At the HSE06 level, the (100) surface of Bi2S2Se [Immm] (slab thickness = 12.2 Å) shows an electron affinity of 3.7 eV.
At the r2SCAN+D3(BJ) level, a 2D sheet of Ge3AsP2 [C2/m] (N = 2 layers) shows an electron affinity of 4.0 eV.
According to HLE17, the (100) surface of HgGeSe [Pmn2_1] (slab thickness = 9.7 Å) has an electron affinity of 4.9 eV.
According to HISS, the (001) surface of magnesium vanadium sulfide (MgV4S8) [F-43m] (slab thickness = 9.7 Å) (remark: doubtful: the cells may be in different spin or electronic states, so their differences needn't come from the stated change) has an electron affinity of 5.5 eV.
At the PBEsol+D3(BJ) level, the (001) surface of strontium tin fluoride (SrSnF6) [Fm-3m] (slab thickness = 13.1 Å) shows an electron affinity of 4.0 eV.
According to r2SCAN, the (10-10) surface of silver fluoride [P6_3/mmc] (slab thickness = 7.9 Å) has an electron affinity of 5.2 eV.
At the PBEsol level, the (001) surface of CaO2 [Immm] (13.7 Å film) shows an electron affinity of 2.1 eV.
According to r2SCAN+D3(BJ), a 2D sheet of PdSeS [P3m1] (thickness 1 layer) (remark: doubtful) has an electron affinity of 4.7 eV.
According to LDA, the (110) surface of Bi2Ti2O7 [C2/m] (5.6 Å film) has an electron affinity of 4.8 eV.
At the r2SCAN+D4 level, the (100) surface of Sr2CuGaO3S [P4/nmm] (slab thickness = 9.6 Å) shows an electron affinity of 2.7 eV.
When ZrSe2 (P-3m1) is measured, the electron affinity is 5.02 eV ((001) face, photoemission threshold minus known band gap). According to r2SCAN, the (100) surface of ZrSe2 [Pca21] (10.0 Å film) has an electron affinity of 3.2 eV.
According to PBEsol, the (110) surface of francium indium oxide (FrInO2) [I-42d] (slab thickness = 6.7 Å) has an electron affinity of 3.2 eV.